DFT results

| formula | symmetry | case | functional | remark | result | experiment |
|---|---|---|---|---|---|---|
| HfWB₂ | Amm2, no. 38 | - | WC | - | density of states within about 0.2 eV of the Fermi level 0.173 states/eV per atom; mean Fermi velocity 5.039 10⁵ m/s | - |
| Sr₃Sc₂Au₂O₅Se₂ | I4/mmm, no. 139 | - | DFT (r2SCAN) | doubtful | mean electronic relative permittivity 6.261; long-wavelength refractive index (mean over directions) 2.502 | - |
| Ba2Sr4ZrO8 | I4/mmm | - | SOGGA | - | hole mass (harmonic mean over directions) 0.841 m_e | - |
| TiSiC₂ | P6₃mc, no. 186 | - | MS-PBEl | - | mean electron mass 0.40 m_e | - |
| rock-salt TaC | Fm-3m | +3% uniaxial strain along [111], other dimensions held | DFT (r2SCAN) | - | mean distance to the nearest neighbour 2.254 Å; shortest distance from C to its first shell of neighbours 2.254 Å; longest distance from C to its first shell of neighbours 2.254 Å | - |
| Rb2Na2TiTe4 | C222 | - | DFT (PBEsol) | doubtful | mean electron mass 1.60 m_e | - |
| AgC₂N₃ (silver dicyanamide) | Pnma, no. 62 | -3% [001] uniaxial strain, lateral dimensions fixed | DFT (r2SCAN) | without LO-TO splitting | top optical phonon 2352 cm-1 | - |
| InGa₅P₆ | Pmm2, no. 25 | - | DFT (r2SCAN) | - | lattice constant a 3.902 Å; lattice constant b 11.74 Å; lattice constant c 5.526 Å; density 4.259 g/cm³; mean distance to the nearest neighbour 2.374 Å | - |
| ordered PbGe₀.₅Sn₀.₅ | Pmm2, no. 25 | at 4.5 GPa | hybrid DFT (HSE06) | - | computed band gap 0.00 eV | - |
| PtCu₂Al | Pmm2, no. 25 | - | PET-OMat-S (machine-learned potential) | - | volume 13.4 Å³/atom | - |
| SrCuSi | P4/nmm | on the lattice of SrIrSi | DFT (PBEsol) | - | phonon-limited resistivity at 300 K 42.6 μΩ cm | - |
| K2MoOBr5 | I4mm | - | DFT (LDA) | - | net moment 0.11 μB/atom | - |
| ScCo3B2 | P6/mmm | +2% uniaxial strain along [11-20] | DFT (r2SCAN) | - | lowest optical phonon at the zone centre (negative if imaginary) 157.3 cm⁻¹ | - |
| TaW₅ | Cmmm, no. 65 | - | DFT (PBEsol) | - | longitudinal speed of sound in a polycrystal 5.088 km/s; transverse speed of sound in a polycrystal 2.730 km/s; elastic Debye temperature 360.6 K | - |
| LaYO3 | R-3 | - | mBEEF | - | volume 16.0 Å³/atom | - |
| NaO₃ (sodium ozonide) | P2₁, no. 4 | - | DFT (LDA) | - | computed band gap 0.00 eV | - |
| SrPbHf₂O₆ | Imm2, no. 44 | - | HSE06+BSE | - | refractive index at 589 nm with excitons 2.415 | - |
| Mg₂Zr₃In₃ | C222, no. 21 | - | vdW-DF2 | - | density of states within about 0.4 eV of the Fermi level 0.979 states/eV per atom | - |
| CoTaO3 | R-3 | - | DFT (PBEsol) | - | lowest optical phonon at the zone centre (negative if imaginary) 91.78 cm⁻¹ | - |
| LaCoPoO₆ | P312, no. 149 | - | Hartree-Fock | - | computed band gap 12.56 eV | - |
| Ta₂TiSnS₈ | P1̄, no. 2 | - | r²SCAN+rVV10 | doubtful: it includes the strain energy of another functional's geometry | energy of formation -1.12 eV/atom | - |
| PbWO4 | Cmcm | - | MS-B86bl | doubtful | mean electron mass 0.59 m_e | - |
| VInF3 | Pm-3m | -3% biaxial strain in the (111) plane | hybrid DFT (HSE06) | - | highest zone-centre vibration of the computed cell 502.6 cm⁻¹; largest spin moment on one atom 2.434 μB; energy relative to the unstrained cell 7.614 meV/atom; mean in-plane stress, positive in tension -2.768 GPa | - |
| AgGaSe₂ (silver gallium selenide) | P4̄m2, no. 115 | - | BEEF-vdW | without LO-TO splitting | top optical phonon 253 cm-1 | AgGaSe2 (I-42d): highest zone-centre phonon 252.1 cm⁻¹ (polarised infrared spectroscopy) |
| RbMgCl3 | Pm-3m | -1% biaxial strain in the (110) plane | DD-r²SCANH | - | computed band gap 7.96 eV | - |
| Ge₃As₄ | I4̄3d, no. 220 | lattice parameters set to Zr₃As₄ values | r²SCAN+SOC | - | density of states within about 0.4 eV of the Fermi level 0.305 states/eV per atom | - |
| LiTaRuPb | F4̄3m, no. 216 | - | SCAN | - | mean electron mass 0.48 m_e | - |
| TaPd₂ | Immm, no. 71 | +2.4% equibiaxial strain in (001) | DFT (PBEsol) | doubtful: the average over energy may be far from the value at the Fermi level itself, and can even change the other way | density of states within about 0.2 eV of the Fermi level 0.612 states/eV per atom | - |
| YCoAl₅ | P4/mmm, no. 123 | - | OFR2 | - | volume 16.8 Å³/atom | - |
| LiHSe (lithium hydrogen selenide) | Ama2, no. 40 | - | hybrid DFT (HSE06) | - | energy of formation -0.73 eV/atom | - |
| Mg₂Hg₃Zn₃S₈ | P3m1, no. 156 | - | r²SCAN+D3(BJ) | doubtful: it includes the strain energy of another functional's geometry | energy of formation -0.88 eV/atom | - |
| 2H-SiC | P63mc | +1.5% shear strain between [1-100] and [11-20] | DFT (r2SCAN) | - | static permittivity 10.0 | unstrained SiC (α, P63mc): static permittivity 9.7 (298 K) |